Calculated properties

- K₂MnSi₂O₆ [C222₁, #20]: r²SCAN net magnetic moment μ 0.45 μ_B/atom
- Mo₃ReS₈ [P6̄m2, #187], +1.5% biaxial strain in the (0001) plane: PBE+D3(BJ) net magnetic moment μ 0.04 μ_B/atom
- MnFe₂CoNi₂ [P2/m, #10]: PBE (remark: doubtful) net magnetic moment μ 1.96 μ_B/atom
- V7TlO12 [C2/m]: PBE+U net magnetic moment μ 0.60 μ_B/atom
- MnCoPt6 [P4mm]: PBEsol net magnetic moment μ 0.00 μ_B/atom
- CuNi₂O₃ [P3̄m1, #164]: WC net magnetic moment μ 0.48 μ_B/atom
- LiMnO₂ (lithium manganese dioxide) [P1̄, #2], -4.5% biaxial strain in the (001) plane, other dimensions held: PBE net magnetic moment μ 0.00 μ_B/atom
- K₂Mn₄O₇ [P3̄1m, #162]: PBE+U net magnetic moment μ 1.23 μ_B/atom
- VSnO₄ [Cmmm, #65], +2.4% shear strain between [100] and [001]: PBEsol net magnetic moment μ 0.17 μ_B/atom
- Rb₂CoSe₂O₆ [C2/m, #12]: r²SCAN net magnetic moment μ 0.00 μ_B/atom
- Ba₂CaOsO₆ [Fm3̄m, #225]: PBEsol net magnetic moment μ 0.16 μ_B/atom
- Nb₂VN₃ [Immm, #71]: PBE net magnetic moment μ 0.17 μ_B/atom
- Fe7PtPd6 [P4/mmm], +1.5% biaxial strain in the (001) plane: PBE net magnetic moment μ 1.65 μ_B/atom
- NaFeTaO₄ [P4₃22, #95]: r²SCAN net magnetic moment μ 0.00 μ_B/atom
- bcc elemental iron: LDA net magnetic moment μ 2.15 μ_B/atom; vs experimental value: saturation moment per atom 2.2 μB (bcc)
- Ni [Fm-3m]: LDA net magnetic moment μ 0.62 μ_B/atom; vs experimental value: saturation moment per atom 0.606 μB (fcc, 0 K)
- NbV₃O₈ [Cmmm, #65], +2.25% shear strain between [001] and [100]: SCAN net magnetic moment μ 0.33 μ_B/atom
- Ba2Mn2Sb2O [P63/mmc], +2% biaxial strain in the (0001) plane: HSE06 net magnetic moment μ 1.43 μ_B/atom
- Sr₂FeAlO₅ [Ima2, #46]: PBE+U net magnetic moment μ 0.00 μ_B/atom
- TiTaNb₂Co₄ [Amm2, #38], on the lattice of TiTaNb2Ru4: PBEsol net magnetic moment μ 0.23 μ_B/atom
- Hf₂V₃Ru [P6₃/mmc, #194]: PBE net magnetic moment μ 0.00 μ_B/atom
- Sc2Fe17C3 [R-3m], +2.4% uniaxial strain along [0001], other dimensions held: revPBE net magnetic moment μ 1.39 μ_B/atom
- EuCdZnP₂ [P3m1, #156]: r²SCAN net magnetic moment μ 1.40 μ_B/atom
- AuCoAs [P6̄2m, #189], at 7.5 GPa: PW91 net magnetic moment μ 0.26 μ_B/atom
- WVS₄ [P6̄m2, #187], -2% biaxial strain in the (0001) plane: PBE net magnetic moment μ 0.12 μ_B/atom
- cubic perovskite CaVO₃: SCAN (remark: doubtful) net magnetic moment μ 0.19 μ_B/atom
- CdMn3Se4 [P3m1], +2.4% biaxial strain in the (0001) plane, other dimensions held: PBE0 net magnetic moment μ 1.88 μ_B/atom
- FeCoPtNi [Pmm2, #25], -1.6% uniaxial strain along [010]: PBEsol net magnetic moment μ 1.36 μ_B/atom; vs experimental value: unstrained Fe0.25Co0.25Ni0.25Pt0.25 (alloy, Fm-3m): saturation moment per atom 1.464 μB (magnetization isotherm at 50 K)
- LuDyFe₄ [F4̄3m, #216], -2.4% biaxial strain in the (001) plane: PBEsol net magnetic moment μ 0.09 μ_B/atom
- LuCo₄B [P6/mmm, #191], spins ferromagnetic: r²SCAN+rVV10 net magnetic moment μ 0.74 μ_B/atom; vs experimental value: LuCo4B (P6/mmm): saturation moment per atom 0.357 μB
- NiClI, two-dimensional crystal: rSCAN net magnetic moment μ 0.67 μ_B/atom
- Na2NiV2F14 [C2/m]: PBE+U net magnetic moment μ 0.10 μ_B/atom